compound & space group & case & functional & remark & formation energy from the elements [eV atom⁻¹] & expt. \\
\hline
orthorhombic ordered MoSe$_{1.5}$Te$_{0.5}$ & Pmm2 & - & LDA & doubtful: it includes the strain energy of another functional's geometry & -0.61 & - \\
monoclinic indium gallium scandium nitride (InGaScN$_{3}$) & P2$_{1}$ & - & r²SCAN & doubtful: it includes the strain energy of another functional's geometry & -0.83 & - \\
rhombohedral yttrium scandium oxide (YScO$_{3}$) & R-3 & - & LDA & doubtful: it includes the strain energy of another functional's geometry & -3.90 & - \\
Bi$_{5}$SbTe$_{9}$ & - & isolated sheet & GGA-PBEsol & - & -0.17 & - \\
B20 AlPt & P2$_{1}$3 & - & GGA-PBEsol & - & -1.06 & formation enthalpy = -199.9 kJ/mol (quoted from the de Boer and Pretorius compilations) \\
cubic Ag$_{3}$Pd intermetallic & Pm-3m & - & GGA-PBE & - & -0.05 & - \\
monoclinic ordered InTe$_{0.5}$Se$_{0.5}$ & Cm & - & PBE+D3(BJ) & - & -0.36 & - \\
monoclinic ordered AlP$_{0.2}$As$_{0.6}$Sb$_{0.2}$ & Cm & - & r²SCAN & - & -0.55 & - \\
orthorhombic AlGa$_{2}$BN$_{4}$ & Amm2 & - & PET-MAD-S 1.6+D3(BJ) (machine-learned potential) & - & -0.89 & - \\
rhombohedral BiSbTe$_{3}$ & R3m & - & PBE+D3(BJ) & - & -0.18 & - \\
Cu2Au7Zn3 & P-62m & - & GGA-PBEsol & doubtful: it includes the strain energy of another functional's geometry & -0.05 & - \\
orthorhombic ordered Ca$_{0.5}$Ba$_{0.5}$ZrO$_{3}$ & Amm2 & - & GGA-PBEsol & - & -3.36 & - \\
Pb2CGe & P63mc & - & GGA-PBEsol & doubtful: it includes the strain energy of another functional's geometry & 1.05 & - \\
HfPt2SeS4Te & Cm & - & PET-OMAD-S (machine-learned potential) & doubtful: it includes the strain energy of another functional's geometry & -0.69 & - \\
tetragonal Si$_{3}$GeSn$_{2}$ & I-4m2 & - & GGA-PBEsol & - & 0.13 & - \\
tetragonal ordered In$_{0.2}$Ga$_{0.8}$P & I-4 & - & PET-OMat-S+D3(BJ) (machine-learned potential) & - & -0.35 & - \\
Cu2S & P43212 & - & GGA-PBEsol & - & -0.16 & Cu2S (phase not stated): formation enthalpy = -79.5 kJ/mol \\
orthorhombic ordered NbAs$_{0.5}$P$_{0.5}$ & Imm2 & - & GGA-PBE & doubtful: it includes the strain energy of another functional's geometry & -0.82 & - \\
WC-type NbN & P-6m2 & - & GGA-PBEsol & - & -1.37 & NbN (phase not stated): formation enthalpy = -56.2 kcal/mol (298 K) \\
orthorhombic ordered PtGe$_{0.5}$Si$_{0.5}$ & Pmc2$_{1}$ & - & GGA-PBE & - & -0.55 & - \\
monoclinic Fe$_{3}$Co$_{2}$Ni$_{3}$ intermetallic & Pm & - & GGA-PBE & doubtful: it includes the strain energy of another functional's geometry & 0.02 & - \\
orthorhombic ordered Sn$_{0.375}$Si$_{0.625}$ & Amm2 & - & GGA-PBEsol & - & 0.15 & - \\
monoclinic ordered Mg$_{0.5}$Zn$_{0.5}$O & Pm & - & MACE-MPA-0 (machine-learned potential) & - & -2.14 & - \\
In6Se5S & Cm & sheet, 1 layer & r²SCAN+rVV10 & doubtful: it includes the strain energy of another functional's geometry & -0.61 & - \\